DFT results

Crystal; Symmetry; Case; Theory; Result; experiment
D022 NbNi3; -; -; PBEsol; "C13 177.2 GPa; C33 339.6 GPa; C44 126.4 GPa; polycrystalline Poisson's ratio ν (Hill average) 0.313; vL (polycrystal) 6.246 km s⁻¹; transverse wave speed cT in a polycrystalline solid 3.259 km s⁻¹"; -
Cu3Ni; P-6m2; on the lattice of Ru3Ni; PBEsol; "electronic DOS in a window of about ±0.2 eV centered on the Fermi energy 0.637 states/eV per atom; mean Fermi velocity ⟨vF⟩ 4.609 10⁵ m/s"; -
Al2N; I41/amd; -; r2SCAN+D3(BJ)-ATM; ρ0 × λ (∥ c) 22.52 10⁻¹⁶ Ω m²; -
InTe-II; -; -3% biaxial strain in the (111) plane; PBEsol; "unit-cell edge length a 6.106 Å; density ρ 7.091 g/cc; nearest-neighbor distance averaged over all atoms 3.053 Å; shortest In–neighbor distance in the first coordination shell 3.053 Å; longest In bond length in the first coordination shell 3.053 Å; ε⊥ (normal to the (111) plane) 3.312 %"; "unstrained InTe (Fm-3m): a = 6.177 Å (298 K); unstrained InTe (I4/mcm): density = 6.29 g/cm³ (298 K)"
LiGaAl; P63/mmc; -; PET-OMAD-S (machine-learned potential); "isotropic shear modulus μ (Hill approximation) 14.86 GPa; E_VRH 40.78 GPa; polycrystalline Poisson's ratio ν (Hill average) 0.372; vL (polycrystal) 4.554 km s⁻¹; transverse wave speed cT in a polycrystalline solid 2.054 km s⁻¹; Debye temperature from elastic wave velocities 272.0 K"; -
TiIrNiAl; P4mm; -; PBE; "electronic DOS in a window of about ±0.2 eV centered on the Fermi energy 0.841 states/eV per atom; mean Fermi velocity ⟨vF⟩ 3.273 10⁵ m/s"; -
rutile GeO2; P42/mnm; +1.5% biaxial strain in the (001) plane; r2SCAN; calculated smallest direct gap 2.131 eV; unstrained GeO2 (rutile, P42/mnm): band gap = 4.68 eV (10 K, optical absorption)
WNbMo2; P2/m; -; PBEsol; bulk modulus K 266 GPa; -
antifluorite Na2O; -; -3% uniaxial strain along [001]; GW (G₀W₀@PBE); calculated energy gap 3.74 eV; -
wurtzite GaN; -; at 4 GPa; PBE0@PBE; calculated energy gap 4.03 eV; GaN (P63mc) at ambient pressure: band gap = 3.34 eV
KH; Fm-3m; -; PET-OMAD-S (machine-learned potential); bulk modulus K 14 GPa; bulk modulus = 15.6 GPa (powder, high-pressure X-ray diffraction)
KYS2; R-3m; -; GW (G₀W₀@PBE); calculated energy gap 3.74 eV; KYS2 (R-3m): band gap = 4.01 eV (doped, band edge in photoluminescence excitation)
NaNCO; R3m; at 2.5 GPa; PW91; harmonic mean of the directional hole effective masses 2.375 mₑ; -
α-Ti; P63/mmc; -2.4% biaxial strain in the (0001) plane; r2SCAN; "electronic DOS in a window of about ±0.2 eV centered on the Fermi energy 0.893 states/eV per atom; mean Fermi velocity ⟨vF⟩ 2.930 10⁵ m/s; polarization-averaged intraband plasma energy 3.800 eV; Drude plasma frequency for light polarized in the basal plane 3.654 eV; intraband plasma frequency ωp (E ∥ c) 4.077 eV; direction-averaged ρλ 12.53 10⁻¹⁶ Ω m²"; unstrained Ti (P63/mmc): plasma energy = 2.52 eV (Drude fit by eye to infrared optical constants)
LiI; Fm-3m; -; LDA; "isotropic shear modulus μ (Hill approximation) 17.15 GPa; E_VRH 42.15 GPa; C11 49.32 GPa; C12 14.22 GPa; C44 16.88 GPa; frequency of the highest optical mode at Γ in the computed cell 187.6 cm⁻¹"; shear modulus = 10.89 GPa (NaCl structure, polycrystal, 298 K, Voigt-Reuss-Hill average of single-crystal constants, from single-crystal elastic constants), Young's modulus = 27.45 GPa (NaCl structure, polycrystal, 298 K, Voigt-Reuss-Hill average of single-crystal constants, from single-crystal elastic constants), C11 = 28.5 GPa (rock salt, single crystal), C12 = 14 GPa (300 K), C44 = 13.5 GPa (single crystal, 298 K)
Hf2CuAl; Fm-3m; -; PET-MAD-S 1.6 (machine-learned potential); enthalpy of formation -0.19 eV/atom; -